| Compound | Space group | expt. | Theory | Cell volume per atom [Å³ per atom] |
|---|---|---|---|---|
| monoclinic cadmium tetraphosphide | P21/c, monoclinic | volume 20.67 Å³/atom (diffraction) | DFT (LDA) | 19.5 |